DFT results

* Al2NP(11-20) surface (P3m1), film thickness 7.0 Å: LDA calculated band gap 1.57 eV
* ScYO3 (P21/m): HSE06 calculated band gap 5.76 eV; vs lab value: ScYO3 (phase not stated): band gap = 5.8 eV (film, co-sputtered on Ge)
* AlGaO3(0001) surface (R-3), film thickness 4.4 Å: HSE06@PBE calculated band gap 4.56 eV; vs lab value: AlGaO3 (alloy, R-3c): band gap = 6.45 eV (film, XPS energy-loss onset)
* ordered In0.75Ga0.25N (Cm): HSEsol calculated band gap 1.01 eV
* ordered Sn0.375Si0.625 (P-43m): PBE calculated band gap 0.39 eV
* In3P2As (P3m1), (11-20) surface, 6.3 Å film: HSE06 calculated band gap 1.06 eV
* RuIr2 (P-3m1), (0001) surface, 6.7 Å film: PBEsol calculated band gap 0.00 eV
* C3Si5(11-20) surface (R3m), film thickness 7.9 Å: WC calculated band gap 0.00 eV
* BeSiCS, nanosheet: PBE calculated band gap 0.44 eV
* Pb3ZrHf2O9 (Amm2): r2SCAN calculated band gap 3.12 eV
* ordered Mg0.5Zn0.5CuO2 (Pmmm): PBEsol calculated band gap 0.00 eV
* Sn2ZnO3 (C2/m): LDA calculated band gap 1.27 eV
* ordered Al1.5In0.5S3 (R3): revPBE calculated band gap 2.29 eV
* WHfO4(010) surface (Pmmm), film thickness 10.3 Å: PBEsol calculated band gap 0.00 eV
* ordered SnS0.5Se1.5 (Pm), nanosheet, 2L: HSE06@PBE calculated band gap 1.30 eV
* CdZnSe2 (P3m1): GLLB-SC calculated band gap 1.75 eV; vs lab value: CdZnSe2 (alloy, F-43m): band gap = 2.1 eV (experimental value quoted from Adachi's 2009 compilation)
* Bi2Sb2As3Br3 (Cm), nanosheet, thickness 1 layer: PBE+D3(BJ) calculated band gap 0.21 eV
* GeSi2N4(010) surface (P21/m), film thickness 7.4 Å: LAK calculated band gap 1.50 eV
* ZrN, film, in (10-10) orientation,, approx. thickness 8 Å, Hf instead of the outermost Zr: r2SCAN calculated band gap 0.00 eV
* Cu3Sc(100) surface (I4/mmm), film thickness 7.9 Å: LDA calculated band gap 0.00 eV
* ordered Ga0.5Al0.5As (Cm): PBEsol calculated band gap 0.94 eV
* 3R-WS2 (R3m), sheet, 3 layers: PBE+D3(BJ) calculated band gap 1.13 eV; vs lab value: WS2 (R3m): optical gap = 2.0 eV (nanostructure, 1 layer, 295 K, photoluminescence)
* IrSbTe(100) surface (Pca21), film thickness 12.8 Å: PBEsol calculated band gap 0.17 eV
* AlIn4GaSe6, sheet: HSE03 calculated band gap 2.11 eV